Computed values

Formula, Space group, System, Theory, Remark, Result, experimental value
IrRu₂NbO₈, No. 44, at 2.5 GPa, DFT (PBEsol), -, mean atomic volume 11 Å3/atom, -
CrNbS4, Cmmm, -0.75% biaxial strain in the (001) plane, DFT-LDA, -, mean density of states in a window of roughly ±0.2 eV centred on E_F 0.552 states/eV per atom; electron spin polarization in an energy window around E_F 16.15 %; largest atomic spin magnetic moment 2.125 μ_B, -
AgAuS, Fddd, -, PET-OMat-S (machine-learned potential), -, mean atomic volume 22 Å3/atom, -
rock-salt gadolinium phosphide, -, -, DFT (PBEsol), -, E_f -1.6 eV atom⁻¹, -
nickel (Ni), -, -, DFT (PBEsol), -, mean density of states in a window of roughly ±0.2 eV centred on E_F 1.659 states/eV per atom; mean carrier speed at the Fermi energy 2.849 10⁵ m/s; electron spin polarization in an energy window around E_F -79.51 %; largest atomic spin magnetic moment 0.604 μ_B, "ordered moment 0.62 μB (for Ni, neutron scattering)"
Mo2ZrSe6, -, sheet, DFT (PBE), doubtful: it includes the strain energy of another functional's geometry, E_f -0.8 eV atom⁻¹, -
Si₃Ge₂Sn, No. 44, -, DFT (PBEsol), -, incompressibility 73 GPa, -
IrCoAl2, P4/mmm, +2.4% uniaxial strain along [100], r2SCAN meta-GGA, -, theoretical energy gap 0.0 eV, -
Ti₂RbPCl₆, No. 123, -, PET-OMat-S (machine-learned potential), -, E_f -1.2 eV atom⁻¹, -
Pb7S4Se3, R-3m, R-3m order with 29% unlike pairs, PET-OMat-S (machine-learned potential), -, mean atomic volume 28 Å3/atom, -
ReMoS₃Se, No. 156, (0001)-plane biaxial strain: +1%, rev-vdW-DF2, -, mean density of states in a window of roughly ±0.2 eV centred on E_F 0.450 states/eV per atom, -
FeScSr₃O₆, No. 167, -, PBE+U, -, largest atomic spin magnetic moment 4.230 μ_B, -
SnZrHfS₆, No. 156, "+2% (0001) biaxial strain, out-of-plane dimension fixed", PBE+D3(BJ), -, m_e* 0.60 m_0, -
Hg3S2Se, Cm, -, MACE-MPA-0 (machine-learned potential), -, shear modulus (VRH average) 13.71 GPa; E_Hill 37.33 GPa; highest phonon frequency at q = 0 for the cell used in the calculation 245.5 cm^-1; energy difference ΔE with respect to the Imm2 ordered configuration 2.069 meV atom⁻¹, -
Sc₂HgNaTe₄, No. 123, -, r2SCAN meta-GGA, -, lowest zone-center optical phonon frequency (negative if imaginary) 13.17 cm^-1, -
WSTe, P-6m2, -, PBE+D3(BJ), -, mean atomic volume 20 Å3/atom, -
rutile zinc difluoride, -, [001] axis strained uniaxially by +3%, DFT (PBE), -, m_e* 0.43 m_0, -
HfTiO4, Cm, -, DFT (PBE), -, minimum first-shell coordination distance d_min of O 1.738 angstrom; maximum first-shell bond length around oxygen 2.358 angstrom, -
lanthanum tantalate (LaTaO₄), No. 36, -, DFT-LDA, -, m_e* 1.18 m_0, -
lanthanum vanadite (LaVO₃), No. 167, -, r2SCAN meta-GGA, -, total magnetic moment per atom 0.4 μB per atom, -
TiSiC2, R3m, -, DFT (PBEsol), without LO-TO splitting, highest phonon wavenumber at q = 0 (without LO–TO splitting) 753 cm^-1, -
Fe₄HfSc, No. 216, "+3% (110) biaxial strain, out-of-plane dimension fixed", PET-OMat-S (machine-learned potential), -, energy relative to the unstrained structure 24.47 meV atom⁻¹; avg. in-plane stress (+ = tension) 9.540 GPa, -
ReMoS₆, No. 83, at 4 GPa, DFT (PBEsol), -, cell length a 5.893 angstrom; unit-cell parameter c 4.521 angstrom; crystallographic density D_x 5.019 g/cm3; mean nearest-neighbor separation 2.172 angstrom; minimum first-shell coordination distance d_min of Mo 2.260 angstrom; maximum first-shell bond length around molybdenum 2.328 angstrom, -
corundum-type chromic oxide, -, (112̄0)-plane biaxial strain: +0.5%, DFT (PBEsol), doubtful, harmonic mean of the directional hole effective masses 2.502 m_0, -
Pd₄Se, No. 114, -, LAK, -, mean density of states in a window of roughly ±0.2 eV centred on E_F 0.456 states/eV per atom, -
pyrite-type PdS2, Pa-3, -, PET-MAD-S 1.6 (machine-learned potential), doubtful: it includes the strain energy of another functional's geometry, relative total energy (Pbca phase taken as zero) 77.04 meV atom⁻¹, -
RuMnLaSi₂, No. 119, [100] axis strained uniaxially by -1.5%, SevenNet-l3i5 (machine-learned potential), -, mean atomic volume 18 Å3/atom, -
rock-salt gadolinium mononitride, -, at 4 GPa, DFT (PBEsol), without LO-TO splitting, highest phonon wavenumber at q = 0 (without LO–TO splitting) 182 cm^-1, -
TaHfN₂, No. 187, -, r2SCAN meta-GGA, without LO-TO splitting, highest phonon wavenumber at q = 0 (without LO–TO splitting) 658 cm^-1, -
W₃GeSi₅, No. 8, (001)-plane biaxial strain: +3.6%, DFT (PBEsol), -, mean atomic volume 14 Å3/atom, -
ordered PbS₀.₅Te₀.₂₅Se₀.₂₅, No. 6, -, DFT-LDA, -, lowest zone-center optical phonon frequency (negative if imaginary) 21.41 cm^-1, -
ordered Sc₀.₇₅In₀.₂₅N, No. 123, [100] axis strained uniaxially by +1%, PET-MAD-S 1.6 (machine-learned potential), -, energy relative to the unstrained structure 1.258 meV atom⁻¹; uniaxial stress (tension positive) 3.446 GPa, -